DFT results

hexagonal B$_2$Ti, -1.5% equibiaxial strain in (0001) by r²SCAN => near-Fermi-level density of states (DOS, window half-width ≈ 0.2 eV) 0.121 states/eV per atom, ħω_p (directional average) 3.940 eV, unscreened plasma energy in the basal plane 4.033 eV, c-axis Drude plasma frequency 3.749 eV, (ρλ)_avg over directions 21.74 10⁻¹⁶ Ω m², resistivity–mean free path product in the basal plane 20.10 10⁻¹⁶ Ω m²
Ti3CdC (Pm-3m) by LDA => near-Fermi-level density of states (DOS, window half-width ≈ 0.2 eV) 0.678 states/eV per atom, Voigt–Reuss–Hill shear modulus 111.6 GPa, Hill-averaged Young's modulus 274.9 GPa, C$_{11}$ 357.2 GPa, C$_{12}$ 77.21 GPa, C$_{44}$ 95.90 GPa
ThCr2Si2-type As$_2$BaRh$_2$ (I4/mmm) by WC => near-Fermi-level density of states (DOS, window half-width ≈ 0.2 eV) 0.697 states/eV per atom
Al$_4$CuTi (I4/mmm) by PBE => near-Fermi-level density of states (DOS, window half-width ≈ 0.2 eV) 0.864 states/eV per atom
C$_2$Ti (P6/mmm), fixed TiB$_2$ cell by PBE => near-Fermi-level density of states (DOS, window half-width ≈ 0.2 eV) 0.402 states/eV per atom, average Fermi velocity 6.564 10⁵ m/s
B2 YIr (Pm-3m) by PBEsol => near-Fermi-level density of states (DOS, window half-width ≈ 0.2 eV) 0.507 states/eV per atom, average Fermi velocity 4.645 10⁵ m/s
WC-type TeZr, -1.2% [0001] uniaxial strain by PBE (remark: doubtful) => near-Fermi-level density of states (DOS, window half-width ≈ 0.2 eV) 0.173 states/eV per atom
CsCl-type MgTl by PBE => near-Fermi-level density of states (DOS, window half-width ≈ 0.2 eV) 0.406 states/eV per atom, average Fermi velocity 12.38 10⁵ m/s
B2 CdSc by PBEsol => near-Fermi-level density of states (DOS, window half-width ≈ 0.2 eV) 1.053 states/eV per atom, average Fermi velocity 3.315 10⁵ m/s, Voigt–Reuss–Hill shear modulus 36.10 GPa, Hill-averaged Young's modulus 93.50 GPa, C$_{11}$ 96.41 GPa, C$_{12}$ 65.77 GPa
ε-H$_2$Zr, under 16 GPa by LDA => near-Fermi-level density of states (DOS, window half-width ≈ 0.2 eV) 0.152 states/eV per atom, average Fermi velocity 5.354 10⁵ m/s, ħω_p (directional average) 4.120 eV, unscreened plasma energy in the basal plane 4.037 eV, c-axis Drude plasma frequency 4.282 eV, (ρλ)_avg over directions 18.48 10⁻¹⁶ Ω m²
Cr$_3$Si (Pm$\bar{3}$n) by LDA => near-Fermi-level density of states (DOS, window half-width ≈ 0.2 eV) 0.668 states/eV per atom
hexagonal close-packed Ti, under 9 GPa by r²SCAN => near-Fermi-level density of states (DOS, window half-width ≈ 0.2 eV) 0.844 states/eV per atom, average Fermi velocity 3.155 10⁵ m/s, ħω_p (directional average) 4.157 eV, unscreened plasma energy in the basal plane 4.085 eV, c-axis Drude plasma frequency 4.298 eV, (ρλ)_avg over directions 11.42 10⁻¹⁶ Ω m²; vs experiment: Ti (P63/mmc) at ambient pressure: plasma energy = 2.52 eV (Drude fit by eye to infrared optical constants)